According to DFT (PBEsol), Pt3Si in P4/nmm has a B0 of 245 GPa.
According to r2SCAN meta-GGA, AgAs4Ca2Cd2Mg in C2/m has a formation energy per atom of -0.74 eV/atom.
At the r2SCAN meta-GGA level, PdSn2 in I4/mcm shows an atomic volume of 21.1 Å³/atom. Measurements on PdSn2 (I41/acd) find a volume of 21.37 Å³/atom (diffraction).
According to r2SCAN meta-GGA, HfSb2Sr in R-3m has a B0 of 57 GPa.
According to DD-RSH-CAM with spin-orbit coupling, Cs8Pb7HgBr24 in P-1 has a calculated band gap Eg of 2.04 eV.
At the r2SCAN meta-GGA level, Hf3O6Sc in Cmm2 shows a modulus of elasticity in shear of 132 GPa and a Young's modulus (Y) of 337 GPa.
At the r2SCAN meta-GGA level, Ir6K3LaO19 in R3 shows a calculated band gap Eg of 0.00 eV.
According to r2SCAN meta-GGA, BePtBr6 in P1 has an atomic volume of 30.1 Å³/atom.
According to r²SCAN+rVV10, Y2Ge3Te6 in C2/m has a crystallographic density Dx of 5.70 g/cm3, an energy above the lowest-energy combination of other phases of 81 meV atom⁻¹ and an E_coh of 3.97 eV/atom.
According to r2SCAN meta-GGA, a (112)-oriented Ba2Lu2Se5 surface in Cmc21 has a specific surface energy of 0.57 J/m².
According to r²SCAN+rVV10, a (10-1)-oriented Nb3S6Ti surface in Pm has a specific surface energy of 0.47 J/m².
At the r2SCAN meta-GGA level, AsOs3Ti2 in P-3m1 shows a crystallographic density Dx of 14.22 g/cm3, an energy above the lowest-energy combination of other phases of 247 meV atom⁻¹, an E_coh of 6.47 eV/atom and a DOS at the Fermi level of 0.41 per eV per atom.
At the r2SCAN meta-GGA level, CaSe5Si2 in Cmce shows a B0 of 25 GPa.
According to r2SCAN meta-GGA, a (111)-oriented BCr2 surface in Fddd has a specific surface energy of 3.29 J/m².
At the HSEsol level, Hf2N2Po in C2/c shows a net magnetic moment μ of 0.00 Bohr magnetons per atom.
At the r²SCAN+rVV10 level, 1T-FeTe2 shows an atomic volume of 24.7 Å³/atom. As measured, FeTe2 (Pnnm) has a volume of 21.44 Å³/atom (diffraction).
According to r2SCAN meta-GGA, Bi14RuO24 in I-4 has a crystallographic density Dx of 8.46 g/cm3, an energy above the lowest-energy combination of other phases of 17 meV atom⁻¹ and an E_coh of 3.97 eV/atom.
According to optB86b-vdW, the (0001) surface of Al7Ge13Si4Te8 in P3m1 has a specific surface energy of 0.15 J/m².
At the r²SCAN+rVV10 level, CaLaN in F-43m shows a net magnetic moment μ of 0.42 Bohr magnetons per atom.
According to HSE06+D3, Ca2In(OH)S3 in R-3m has a formation energy per atom of -1.74 eV/atom.
At the r2SCAN meta-GGA level, GaMg4NbRh4 in Cmmm shows an atomic volume of 16.0 Å³/atom.
According to r²SCAN (on a learned potential's structures, which DFT didn't relax again where its forces were small, with any size correction from that potential's own relaxations), BaO3Sn in P63/mmc (ion: Cu, by: interstitial, directions: 1) has an interstitial Cu migration barrier along the lowest-energy path of 3.33 eV.
At the r2SCAN meta-GGA level, CeN2 in C2/c shows a B0 of 124 GPa.
According to r2SCAN meta-GGA, Cu3F12Li4Sr in Im-3 has a formation energy per atom of -2.75 eV/atom.